Calculated properties

With MACE-MPA-0 (machine-learned potential), we obtain for HfMg₄SiO₈ (No. 12) (at 8 GPa) a cell volume per atom of 10.5 Å3/atom.

Calculations on Ta₂O₅ (No. 65) (+3% uniaxial strain along [100], other dimensions held) with GGA-PBE yield a min. optical phonon freq. at Γ (imag. as negative) of -88.60 1/cm.

Experimentally, unstrained ZnSe (cubic, F-43m) has a band gap of 2.67 eV (300 K). Calculations on zinc-blende ZnSe (No. 216) (+1% biaxial strain in the (111) plane) with HSE06@PBE yield a computed minimum direct energy gap of 1.992 eV.

With SCAN, we obtain for Bi₂O₂Se (No. 139) (+1.6% biaxial strain in the (110) plane) (remark: doubtful: it includes the strain energy of another functional's geometry) a strain energy of 1.123 meV/atom.

Calculations on Mg₂Cd₄S₃Se₃ (No. 156) with MACE-MPA-0 (machine-learned potential) yield a second-order elastic constant C44 of 13.55 GPa, a polycrystalline Poisson's ratio ν (Hill average) of 0.351, a polycrystalline longitudinal sound velocity of 3.969 km/s, a transverse sound velocity v_t of the polycrystalline aggregate of 1.900 km/s and a Θ_D (elastic) of 211.4 K.

Calculations on Al₂PtTa (No. 139) with r2SCAN meta-GGA yield a near-Fermi-level density of states (DOS, window half-width ≈ 0.2 eV) of 0.553 states/eV per atom and an average v_F of 3.728 10⁵ m/s.

Calculations on Os₂Sc₂O₇ (No. 227) with HSE06 hybrid DFT yield a maximum atom-resolved spin moment of 1.710 Bohr magnetons.

Measurements on unstrained HgI (moschelite, I4/mmm) find a = 4.92, c = 11.6 Å. Measurements on unstrained HgI (tetragonal, I4/mmm) find a density of 7.7 g/cm³ (298 K). Calculations on moschelite (HgI) (I4/mmm) (-0.75% uniaxial strain along [100]) with r²SCAN+D3(BJ) yield a lattice parameter c of 11.77 Å, a density ρ of 7.579 g/cm^3, an average nearest-neighbor distance of 2.697 Å, a shortest Hg–neighbor distance in the first coordination shell of 2.626 Å, a longest Hg bond length in the first coordination shell of 2.767 Å and an avg. transverse strain ε_T of 0.357 %.

Calculations on TaGaSr₂O₆ (No. 124) with GGA-PBEsol yield a density ρ of 7.069 g/cm^3, an average nearest-neighbor distance of 2.098 Å, a lattice parameter a of 5.542 Å and a lattice parameter c of 7.985 Å.

With r2SCAN meta-GGA, we obtain for Re₃MoS₄Te₄ (No. 160) a lattice parameter a of 7.141 Å, a lattice parameter c of 17.84 Å, a density ρ of 8.176 g/cm^3 and an average nearest-neighbor distance of 2.495 Å.

As measured, InN (P63mc) has a bulk modulus of 139 GPa (wurtzite, X-ray). With DFT-LDA, we obtain for wurtzite InN (P63mc) a B_0 of 134 GPa.

Calculations on NiPt₃Ti₄Si₈ (No. 6) (-2% uniaxial strain along [001]) with GGA-PBE yield a longest Pt bond length in the first coordination shell of 2.941 Å and an avg. transverse strain ε_T of 0.715 %.

Calculations on AlSc₃N₄ (No. 12) (+4.5% shear strain between [100] and [010]) with MACE-MPA-0 (machine-learned potential) yield a strain energy of 8.492 meV/atom and a τ of 5.628 GPa.

Calculations on HfTe₂ (No. 164) with r²SCAN+rVV10 (remark: without LO-TO splitting) yield an ω_max(Γ) of 181 1/cm.

When GaP (P63mc) is measured, the band gap is 2.19 eV (nanostructure, film, 10 K, photoluminescence excitation). Calculations on wurtzite GaP (No. 186) with PBE0@PBE yield a computed E_g of 2.70 eV.

With GGA-PBEsol, we obtain for SnGaFe₆ (No. 187) (no spin) a cell volume per atom of 11.7 Å3/atom.

With MACE-MPA-0 (machine-learned potential), we obtain for Al₈P₂As₃Sb₃ (No. 156) a cell volume per atom of 24.9 Å3/atom.

With rVV10, we obtain for MoWO₆ (No. 11) a lattice parameter a of 3.874 Å, a lattice parameter b of 3.745 Å, a lattice parameter c of 14.20 Å, a density ρ of 6.057 g/cm^3, an average nearest-neighbor distance of 1.791 Å and a β (conventional cell) of 90.22 °.

With CHGNet 0.3.0 (machine-learned potential), we obtain for V₃TiO₈ (No. 65) a cell volume per atom of 10.4 Å3/atom.

Calculations on Pb₄SnSSe₄ (No. 107) (-0.5% uniaxial strain along [100]) with GGA-PBE yield a computed E_g of 0.00 eV.

With GGA-PBE, we obtain for ZrO2 (P42/nmc) (+3.6% biaxial strain in the (001) plane, other dimensions held) a strain energy of 46.09 meV/atom and an average in-plane stress (tensile positive) of 16.93 GPa.

With PET-OMAD-S (machine-learned potential), we obtain for BaSi₂ (No. 191) a modulus of rigidity (Hill average) of 16.45 GPa, a Young's modulus E in the Hill approximation of 44.45 GPa, a second-order elastic constant C11 of 63.65 GPa, a second-order elastic constant C12 of 55.74 GPa, a second-order elastic constant C13 of 30.58 GPa and a second-order elastic constant C33 of 86.64 GPa.

With DFT-LDA, we obtain for Ti2GeSi3 (C2) (+2.25% shear strain between [100] and [010]) a near-Fermi-level density of states (DOS, window half-width ≈ 0.2 eV) of 0.382 states/eV per atom, a strain energy of 2.620 meV/atom and a τ of 2.661 GPa.

When unstrained RbBr (Fm-3m) is measured, the volume is 40.65 Å³/atom (diffraction). Calculations on CsCl-type RbBr (+2.25% uniaxial strain along [110]) with r2SCAN meta-GGA yield a cell volume per atom of 35.6 Å3/atom.